Simulation summary

Compound  Space group  Case  Functional  Result  measured
K3Ag3SbAs  #160  4.5 GPa  r²SCAN  computed lowest direct band-gap energy E_dir 1.096 eV  -
Tl2Se5  #12  -  HSE06  computed lowest direct band-gap energy E_dir 1.044 eV  -
HfSnO4  Cmmm  -  PBEsol  computed lowest direct band-gap energy E_dir 2.291 eV  -
Bi2InS4I  #12  (001)-plane biaxial strain: +3%  LDA (VWN)  computed lowest direct band-gap energy E_dir 1.185 eV  -
LaAlF6  #225  uniaxial strain ε = -2% along [110]  EV93  computed lowest direct band-gap energy E_dir 6.336 eV  -
α-cristobalite SiO2  -  -  HSE06  computed lowest direct band-gap energy E_dir 7.402 eV; Hill-averaged shear modulus G_H 44.09 GPa; isotropic Young's modulus in the Voigt–Reuss–Hill (VRH) scheme 68.32 GPa; C11 59.88 GPa; C12 3.09 GPa; C13 -7.58 GPa  shear modulus 39.1 GPa (low cristobalite), Young's modulus 65.2 GPa (single crystal, Brillouin scattering), C11 59.4 GPa (Brillouin scattering), C12 3.8 GPa (Brillouin scattering), C13 -4.4 GPa (Brillouin scattering); SiO2 (P42/mnm): optical gap 8.75 eV (single crystal, 290 K, optical absorption threshold)
BaMgAsF  #129  -  GW (G₀W₀@r2SCAN)  computed lowest direct band-gap energy E_dir 2.637 eV  -
Sc2H2FBr3  #156  -  HSE06+D3  computed lowest direct band-gap energy E_dir 4.102 eV  -
CuAgGeS3  Cm  -  HSE06  computed lowest direct band-gap energy E_dir 0.656 eV  -
87R-SiC  -  (0001)-plane biaxial strain: +0.8%  r2SCAN+D4  computed lowest direct band-gap energy E_dir 3.513 eV  unstrained SiC (cubic, F-43m): smallest direct gap 6.0 eV (300 K)
SO2  #9  -  r2SCAN+D3(BJ)  computed lowest direct band-gap energy E_dir 3.082 eV  -
orthorhombic GeS  Pnma  -  HLE16  computed lowest direct band-gap energy E_dir 1.783 eV  smallest direct gap 1.7 eV (single crystal, 20 K, photoreflectance)
Bi3SbTe6  R3m  on the lattice of Bi3AsTe6  HSE06  computed lowest direct band-gap energy E_dir 0.649 eV  -
NiAs-type BaO  -  -  evGW0@r2SCAN  computed lowest direct band-gap energy E_dir 4.007 eV; median optical excitation energy 9.342 eV  BaO (NaCl type, Fm-3m): smallest direct gap 3.98 eV (single crystal, 2 K, direct gap at X point)
Sn2Ge5Se3Te4  #8  -  HSE06  computed lowest direct band-gap energy E_dir 0.259 eV  -
NaAgTlPO4  #82  -  HLE17  computed lowest direct band-gap energy E_dir 3.963 eV  -